DFT results

[PET-OMat-S (machine-learned potential)] AuCuSn2 in Imm2, no. 44: energy of formation = -0.12 eV per atom
[PBE] Cu3Al2, thin (001)-oriented layer, ~8 Å thick ({210} of the parent cubic lattice), outermost Al replaced by Sn: computed band gap = 0.00 eV
[PBEsol] PtNiGeSi in Pmn2_1, no. 31: density = 10.45 g/cm³, mean distance to the nearest neighbour = 2.399 Å, lattice constant a = 3.499 Å, lattice constant b = 5.510 Å, lattice constant c = 5.847 Å, mean distance from Pt to its 9 nearest neighbours = 2.578 Å
[PBEsol] ScAlN2 in P3m1, no. 156: lattice constant a = 3.311 Å, lattice constant c = 15.47 Å
[LDA] TiMoSi2 (010) surface in P2_1/m, no. 11, 5.9 Å thin film: density of states within about 0.2 eV of the Fermi level = 0.791 states/eV per atom
[PET-OMat-S (machine-learned potential)] hexagonal VSi2: energy of formation = -0.48 eV per atom [experimental value: formation enthalpy = -122.2 kJ/mol (hexagonal, 298 K)]
[HSE06@PBE] ZrSi5N8 in I-4, no. 82, neutral interstitial N, 28-site supercell: computed widest gap near the Fermi level = 1.719 eV, computed gap between filled and empty levels = 1.442 eV, net spin moment of the cell = 1 μB, largest spin moment on one atom = 0.151 μB
[r2SCAN] BaSnF6 (11-20) surface in R-3, no. 148, 7.6 Å thin film: ionization potential = 9.87 eV
[LDA] CsFeS2 in Imm2, neutral O interstitial, 32-atom cell: net spin moment of the cell = 0.000 μB, largest spin moment on one atom = 3.086 μB
[GLLB-SC] InGaAl2N4 in Cm, no. 8: computed band gap = 3.26 eV
[PET-MAD-S 1.6 (machine-learned potential)] SiGe in Iba2: energy of mixing from Si and Ge in the Ia-3 structure = 16.30 meV/atom
[AM05] B3 AgBr: bulk modulus = 32 GPa [experimental value: AgBr (Fm-3m): bulk modulus = 43.81 GPa (195 K)]
[PBE+D3] GeSi8C3 in P3m1, neutral C vacancy (site 2 of 3), 36-atom cell, from the pure elements (remark: doubtful: it includes the strain energy of another functional's geometry): defect formation energy = -3.41 eV
[PBE] ZrTi3 (0001) surface in P6_3/mmc, no. 194, 4.7 Å thin film (remark: doubtful: it includes the strain energy of another functional's geometry): surface energy = 1.64 J/m²
[PET-OMat-S (machine-learned potential)] ε-TaN (10-10) surface in P-62m, no. 189, 12.0 Å thin film: surface energy = 2.12 J/m²
[r2SCAN] TaNbN2 in Pmm2, no. 25: density of states within about 0.4 eV of the Fermi level = 0.067 states/eV per atom
[PBEsol] Rb4GaVF12 in P-3m1, no. 164: lattice constant a = 5.913 Å, lattice constant c = 10.19 Å
[r2SCAN] K6Au2Si3Ge5 in Pm, no. 6: energy of formation = -0.27 eV per atom
[PBEsol] ilmenite NiTiO3 (0001) surface, 4.5 Å thin film (remark: not the ground state): work function = 2.20 eV
[LDA] Fe3CoPdNi (010) surface in Amm2, no. 38, 7.1 Å thin film: surface energy = 2.77 J/m²
[PBE] NiAs-type MoN (10-10) surface, 7.5 Å thin film (remark: doubtful: it includes the strain energy of another functional's geometry): surface energy = 1.30 J/m²
[PET-MAD-S 1.6 (machine-learned potential)] Pb2TeS in R-3m, (11-20) surface, 6.7 Å film: surface energy = 0.53 J/m²
[PBE] V2WTi (110) surface in Fm-3m, no. 225, 8.7 Å thin film: work function = 4.62 eV
[PBE+D3(BJ)] TiZrS4 in P3m1, no. 156, neutral Ti vacancy, 24-site supercell (remark: doubtful: the moment doesn't fit the electron count, so bands are partly filled on this k-mesh): net spin moment of the cell = 0.556 μB, largest spin moment on one atom = 0.072 μB